DFT results

Calculations on Ni4CuZn5 [No. 123] with r²SCAN yield a volume per atom of 11.8 Å3/atom.
Calculations on Ba2CuAl [No. 38] with r²SCAN yield a volume per atom of 34.4 Å3/atom.
Calculations on Ga4Al3 [C2/m] with r²SCAN yield a volume per atom of 17.5 Å3/atom.
With r²SCAN, we obtain for Cu6MnWSe8 [No. 115] a volume per atom of 21.8 Å3/atom.
With r2SCAN+rVV10, we obtain for Sr4InN [No. 63] a volume per atom of 32.7 Å3/atom.
Calculations on CaLa5Ir4 [C2/m] with r²SCAN yield a volume per atom of 26.7 Å3/atom.
With r2SCAN+rVV10, we obtain for Na2BiPuSe4 [No. 10] a volume per atom of 26.4 Å3/atom.
With r²SCAN, we obtain for CePuVN4 [No. 2] a volume per atom of 12.6 Å3/atom.
With r²SCAN, we obtain for YbIn2P2 [No. 166] a volume per atom of 24.3 Å3/atom.
With r²SCAN, we obtain for MgMnPa2O8 [No. 5] a volume per atom of 11.7 Å3/atom.
Calculations on Pr3Ni2Ga2 [No. 57] with r²SCAN yield a volume per atom of 21.8 Å3/atom.
When Pb7V4O8F18 (P21/c) is measured, the volume is 13.87 Å³/atom (100 K, diffraction). With r²SCAN, we obtain for Pb7V4O8F18 [No. 14] a volume per atom of 13.9 Å3/atom.
With r2SCAN+rVV10, we obtain for FeV2Se5 [No. 63] a volume per atom of 21.1 Å3/atom.
Calculations on ZrFeAl [No. 74] with r²SCAN yield a volume per atom of 16.2 Å3/atom.
Calculations on MgRhCuZn [No. 47] with r²SCAN yield a volume per atom of 13.7 Å3/atom.
Calculations on Sm2Bi2Ti3O12 [I4/mmm] with r²SCAN yield a volume per atom of 12.4 Å3/atom.
Calculations on BaCuCrF7 [No. 9] with r2SCAN+U yield a volume per atom of 13.0 Å3/atom.
Calculations on K3Mn2Br3Cl4 [No. 71] with r2SCAN+U+rVV10 yield a volume per atom of 28.6 Å3/atom.
With r2SCAN+rVV10, we obtain for RbK2Np3S8 [No. 8] a volume per atom of 31.4 Å3/atom.
Calculations on CeTiGe [No. 129] with r²SCAN yield a volume per atom of 22.7 Å3/atom.
With r²SCAN, we obtain for Ti5B2Te [I4/mcm] a volume per atom of 14.4 Å3/atom.
Calculations on Ba2Pd4AuGe3 [No. 115] with r²SCAN yield a volume per atom of 21.4 Å3/atom.
Calculations on Sr2Pd5As3 [No. 72] with r²SCAN yield a volume per atom of 20.0 Å3/atom.
Calculations on LaYAc2O6 [No. 14] with r²SCAN yield a volume per atom of 17.1 Å3/atom.